DFT results

| compound | space group | case | functional | remark | E_form [eV atom⁻¹] | experiment |
|---|---|---|---|---|---|---|
| SbAsTe3 | C2/m | sheet, 1 layer | r2SCAN+D4 | doubtful: it includes the strain energy of another functional's geometry | 0.04 | - |
| Zr4CoPd | P4/mcc | - | r2SCAN+rVV10 | - | -0.35 | - |
| Heusler TiNi2Al | - | - | SevenNet-l3i5 (machine-learned potential) | - | -0.65 | - |
| YMoW3Cu3O12 | R-3 | - | PBEsol | - | -1.72 | - |
| Mg5Zn2O7 | Immm | - | mBEEF | doubtful: it includes the strain energy of another functional's geometry | -2.56 | - |
| Fe2NiZnN | P4/mmm | - | r2SCAN | - | -0.11 | - |
| YRh2Zn2 | P4/mbm | - | r2SCAN+D3(BJ) | - | -0.58 | - |
| Au2Ag | I4/mmm | - | BEEF-vdW | - | -0.04 | - |
| Mg3Sc4Hf | P4/mmm | - | r2SCAN+SOC | doubtful: it includes the strain energy of another functional's geometry | -0.03 | - |
| Ti4Nb4Rh | I4/mmm | - | HSE06 | doubtful: it includes the strain energy of another functional's geometry | -0.19 | - |
| Sr2RuCuO6 | R3 | - | PBEsol | - | -1.77 | - |
| chalcopyrite CuInS2 | I-42d | - | vdW-DF3-opt1 | - | -0.58 | formation enthalpy = -222 kJ/mol (give or take 0.034, from 902 to 1,110 K, by Knudsen-cell mass spectrometry) |
| Zr3SnO8 | I-42m | - | r2SCAN | - | -3.22 | - |
| Y2PdGe | P21/m | - | r2SCAN+SOC | doubtful: it includes the strain energy of another functional's geometry | -1.00 | - |
| Hf2Sn3Se10 | C2/m | two-dimensional crystal, 1 ML | optB88-vdW | doubtful: it includes the strain energy of another functional's geometry | -0.60 | - |
| Ca5As4P4 | C2/m | - | HSE06 | - | -0.98 | - |
| Rb2HOCl | P21/m | - | r2SCAN | - | -1.73 | - |
| PdNi3In6 | P3m1 | - | PBEsol | - | -0.27 | - |
| MgGeAsP | I212121 | - | MS2 | - | -0.35 | - |
| IrRh5Al8 | P2/m | - | PBEsol | - | -0.87 | - |
| Na2CdSiSeS3 | Cm | - | r2SCAN | - | -1.03 | - |
| CuGa2AsSe2 | Cmc21 | - | SOGGA | doubtful: it includes the strain energy of another functional's geometry | -0.28 | - |
| Zr3NbGa2C2 | P3m1 | - | r2SCAN | - | -0.80 | - |
| ordered Rb0.25K0.75Na0.5Li0.5Te | Fmm2 | - | PBEsol | - | -1.00 | - |